DFT results

formula	symmetry	case	observed	functional	remark	cell volume per atom [Å³/atom]
Pt2Mo-type Ni2V	-	uniaxial strain ∥ [100]: -2%	unstrained Ni2V (Immm): volume 11.57 Å³/atom (diffraction)	r2SCAN	-	11.0
ZnCd2SeTe2	Imm2	-	-	PET-OMat-S (machine-learned potential)	-	31.8
Nd2SbO2	I4/mmm	(110) in-plane biaxial strain of +1%	-	PBE	doubtful: the cell may not be fully relaxed	21.8
vacancy-ordered double perovskite Cs2SnCl6	Fm-3m	-	volume 30.78 Å³/atom (diffraction)	LDA	-	28.0
Cu2SrO3	Cmmm	(001) in-plane biaxial strain of -2%	-	PBE	-	13.3
Mo2WNbSe8	P-6m2	uniaxial strain ∥ [1-100]: +1.5%	-	GFN1-xTB (tight binding)	doubtful: it relaxed to a cell whose proportions differ from the given one's by over 8%	19.2
SnZrBa2O6	P4/mmm	(001) in-plane biaxial strain of -1.2%	-	rigid-ion Morse (force field)	-	14.2
Al4Co6TaZr	Pmm2	-	-	PBE	-	13.0
MoReO6	P4212	-	-	PET-OMat-S (machine-learned potential)	-	13.8
B3N2P	Imm2	-1.6% uniaxial strain along [100]	-	PET-OMAD-S (machine-learned potential)	-	7.6
NbTaCN	P3m1	-	-	PBEsol	-	10.7
O3-type sodium thiochromite	-	-	volume 17.77 Å³/atom (300 K, diffraction)	PBEsol	-	17.4
Fe2GeS4	Fd-3m	+0.8% biaxial strain in the (001) plane	-	PET-OMat-S (machine-learned potential)	-	16.7
Sn2SiC	P-6m2	-	-	LDA	-	23.6
AlGaP2	P-4m2	-	-	LDA	-	19.9
CoNiIn2	P4/mmm	-	-	r2SCAN	doubtful	15.3
In5PAs4	Cm	(001) in-plane biaxial strain of -4.5%	-	AM05	-	26.8
Ti3CaSr2O9	Cmmm	-	-	PBE	-	12.1
BaYMn2O5	P4/mmm	+2.4% uniaxial strain along [001]	unstrained BaYMn2O5 (P4/nmm): volume 13.08 Å³/atom (diffraction)	PET-OMat-S (machine-learned potential)	not the ground state	14.0
Pd6GeSi2	P-6	uniaxial strain ∥ [0001]: -1%	-	PBE	-	14.8
Cd2Cu3Co6Pr	P63/mmc	-	-	PBE	-	14.5
Al3Mo4Sc2C3	Cmcm	(001) in-plane biaxial strain of +1.6%	-	SevenNet-0 (machine-learned potential)	-	14.6
Al2CuAg2Ir	P-4m2	under an applied pressure of 8 GPa	-	PBEsol	-	16.5
PbCdNa2	F-43m	-	volume 25.22 Å³/atom (diffraction)	PBE+D3(BJ)	-	24.5